Simulation summary

Cd2ZnS2Te (Imm2) by PBEsol -> cell volume per atom 25.6 Å3/atom
intermetallic TaNbMoNi (F-43m, No. 216), on the lattice of TaNbMoRh by MS2 -> net magnetization 0.29 μB/atom
monoclinic NO2, at 2 GPa by r2SCAN+D3(BJ) -> lattice constant a 5.673 Å, unit-cell edge length b 4.423 Å, unit cell dimension c 6.181 Å, mass density 2.261 g/cm³, ⟨d_NN⟩ 1.184 Å, shortest center-to-vertex distance in the N coordination polyhedron 1.183 Å; vs lab value: NO2 (solid, Im-3) at ambient pressure: density 1.979 g/cm³ (78 K); NO2 (P21/c): a = 5.917, b = 4.758 Å (diffraction, on the paper's own axes)
intermetallic YAu4CuGa2 (P4/mmm, No. 123) by MS0 -> average DOS within approximately ±0.2 eV of the Fermi level 0.361 states/eV per atom
intermetallic YMgAl (Imma, No. 74), on the lattice of CaMgAl by OFR2 -> average DOS within approximately ±0.2 eV of the Fermi level 0.828 states/eV per atom
D03 Fe3Ga (Fm-3m), at 6 GPa by PBEsol+DMFT -> largest screened d-shell local moment in the paramagnetic phase 2.312 μB, highest instantaneous on-site magnetic moment of the d electrons 2.602 μB
Fr2MnCl6 (francium manganese chloride) (Fm-3m, No. 225) by PBEsol -> G_VRH 5.72 GPa, aggregate Young's modulus Y (VRH) 14.68 GPa, elastic constant C11 17.35 GPa, elastic constant C12 8.16 GPa, elastic constant C44 6.63 GPa, highest spin moment of any atom 2.777 μB
BaSrTe2 (barium strontium telluride) (P4/mmm, No. 123) by PBEsol -> cell volume per atom 39.2 Å3/atom
InGaSSe (P3m1), -1.5% biaxial strain in the (0001) plane by r2SCAN+D3(BJ) -> cell volume per atom 24.9 Å3/atom
Ba2RhVO6 (barium rhodium vanadium oxide) (Fm-3m, No. 225) by LDA -> bulk modulus B_0 203 GPa
intermetallic TaNbMo6 (P4/mmm, No. 123), +2% biaxial strain in the (100) plane by MS0 -> cell volume per atom 16.3 Å3/atom
Ca2CN2Cl2 (C2/m, No. 12) by PET-OMAD-S (machine-learned potential) -> cell volume per atom 17.8 Å3/atom
Cs2AgTaSe4 (Fddd) by PBEsol (remark: doubtful) -> m_e* 2.48 m_e
beta-WSi2 by N12 (remark: without LO-TO splitting) -> highest-frequency Γ mode without LO–TO splitting 421 cm-1; vs lab value: WSi2 (I4/mmm): highest zone-centre phonon 450 cm⁻¹ (film, Raman scattering)
Ti2Nb2N3 (I4/mmm) by PBEsol -> frequency of the lowest Γ-point optical mode (negative values denote imaginary frequencies) 150.2 cm-1, basal-plane ρ_e-ph at 300 K 25.77 μΩ cm, phonon-limited resistivity along the c axis at 300 K 28.22 μΩ cm, electron-phonon coupling constant λ 0.563, average distance an electron travels between collisions at 300 K 4.286 nm
Na5BiF8 (sodium bismuth fluoride) (C2/m, No. 12) by r2SCAN (remark: without LO-TO splitting) -> highest-frequency Γ mode without LO–TO splitting 439 cm-1
L12 Mn3Ge (Pm-3m) by HSEsol (remark: doubtful) -> frequency of the lowest Γ-point optical mode (negative values denote imaginary frequencies) 159.5 cm-1
SrCdSi (P63/mmc) by PBEsol -> average DOS within approximately ±0.2 eV of the Fermi level 0.218 states/eV per atom, G_VRH 33.92 GPa, aggregate Young's modulus Y (VRH) 82.15 GPa, elastic constant C11 121.8 GPa, elastic constant C12 33.63 GPa, elastic constant C13 27.89 GPa
Na2MgSbH (P4/mmm, No. 123) by rev-vdW-DF2 -> theoretical band gap 0.00 eV
2H delafossite YCuO2, +0.5% biaxial strain in the (0001) plane by PBEsol -> cell volume per atom 15.1 Å3/atom
Ti4CO (P2/m, No. 10), on the lattice of Zr4CO by HSE06 (remark: without LO-TO splitting) -> highest-frequency Γ mode without LO–TO splitting 587 cm-1
Cd6S2Se3Te (P3m1) by LDA (remark: doubtful: it includes the strain energy of another functional's geometry) -> ΔE_f -0.52 eV/atom
Zr4Ti2O3 (zirconium titanium oxide) (C2/m, No. 12) by LDA -> ΔE_f -2.10 eV/atom
intermetallic HfTiMo6 (Cmmm, No. 65) by r2SCAN -> average DOS within approximately ±0.2 eV of the Fermi level 0.800 states/eV per atom
Ni2AuGa (P4/mmm) by PBEsol -> ΔE_f -0.26 eV/atom
Mg4PtCuGe2 (magnesium platinum copper germanide) (P-6m2, No. 187) by HSE06 (remark: without LO-TO splitting) -> highest-frequency Γ mode without LO–TO splitting 313 cm-1
Y3CoAl3Si2 (yttrium cobalt aluminum silicide) (P-62m, No. 189) by r2SCAN -> lattice constant a 6.854 Å, unit cell dimension c 4.157 Å, mass density 4.545 g/cm³, ⟨d_NN⟩ 2.685 Å
InGa6Sb5As2 (R3m) by PBEsol -> average DOS within approximately ±0.4 eV of the Fermi level 0.052 states/eV per atom
MgZn2S2Te (P3m1) by TASK -> harmonic mean of the directional hole effective masses 0.348 m_e
intermetallic RhAu3 (Pm-3m, No. 221) by MS2 -> cell volume per atom 16.3 Å3/atom
WC-type ZrTe, +1.5% uniaxial strain along [11-20], other dimensions held by PBEsol -> average DOS within approximately ±0.2 eV of the Fermi level 0.155 states/eV per atom, average v_F 2.587 10⁵ m/s, strain energy E_s 2.281 meV atom⁻¹, tension-positive uniaxial stress 2.037 GPa
GeS2 (P21) by HSE06 -> highest phonon frequency at q = 0 for the cell used in the calculation 444.1 cm-1